First-principles data

Formula	Symmetry	Case	Theory	Result	experimental value
Li₄ScHf₂N₅	P2₁/c, no. 14	-	HSE06 hybrid DFT	theoretical electronic band gap 2.47 eV	-
Y₂RuIr	Fm3̄m, no. 225	-	r2SCAN meta-GGA	incompressibility 132 GPa	-
Na₆O₂Te	Pbam, no. 55	-	HSE06 hybrid DFT	theoretical min. direct gap 2.06 eV; theoretical band gap including spin-orbit coupling 1.97 eV; density 2.66 g cm⁻³; energy relative to competing phases 28 meV per atom	-
B₉C₃N₈	Pm, no. 6	neutral vacancy on the nitrogen sublattice (V(N))	r2SCAN meta-GGA	M_tot(with vacancy) − M_tot(pristine) 0.00 μB	-
Zr₂NiAl₃	R3̄m, no. 166	-	r2SCAN meta-GGA	volume 16.6 A^3/atom	-
Mg₄V₂O₉	P3̄c1, no. 165	-	GW (G₀W₀@r2SCAN)	theoretical electronic band gap 3.91 eV	-
Ru₃GaAs₂	P2₁2₁2₁, no. 19	-	r2SCAN+rVV10	largest atomic magnetic moment 0.35 μB; μ_0M_s 0.13 T; spin polarization ratio at the Fermi energy (absolute value) 99 %; magnetic energy difference ΔE = E_other − EFM (lowest-energy other order) 4 meV per magnetic atom	-
germanium arsenide (GeAs)	C2/m, no. 12	-	HSE06 hybrid DFT	theoretical min. direct gap 1.26 eV; theoretical band gap including spin-orbit coupling 1.25 eV	band gap = 0.8 eV (monoclinic layered, single crystal, 77 K, scanning tunnelling spectroscopy)
Ir₈Pt₂Be₃Ga₇	P4mm, no. 99	-	r2SCAN meta-GGA	net magnetic moment μ 0.00 μ_B/atom	-
Re25Co3B12	Pm	-	r2SCAN meta-GGA	net magnetic moment μ 0.00 μ_B/atom	-
Bi₈Sc₇Ir(BO₃)₁₆	R3̄, no. 148	-	r2SCAN meta-GGA	volume 11.4 A^3/atom	-
Ca₆Ga₂As₂Se₅	R3̄m, no. 166	-	r2SCAN+rVV10	volume 24.7 A^3/atom	-
LiAu₁₄Zn₁₀In₃	P1, no. 1	-	r2SCAN meta-GGA	volume 16.8 A^3/atom	-
Ba₂₃YBiTh₇S₅₆	Cm, no. 8	-	r2SCAN+rVV10	density 4.63 g cm⁻³; energy relative to competing phases 18 meV per atom; E_coh 5.08 eV per atom	-
Cu₅In₂Al₃O₁₀	C2/m, no. 12	-	the study of doping limits (r2SCAN, against HSE06's band edges)	lowest Fermi level attainable by p-type doping, referenced to the VBM -0.54 eV; upper limit of the Fermi level under n-type doping, measured down from the CBM 1.57 eV	-
cubic titanium carbide	-	-	r2SCAN meta-GGA	density 4.91 g cm⁻³; energy relative to competing phases -47 meV per atom; E_coh 7.12 eV per atom; total DOS at the Fermi energy 0.12 per eV per atom	density = 4.92 g/cm³ (face centered cubic), cohesive energy = 7.3 eV per atom (rock salt)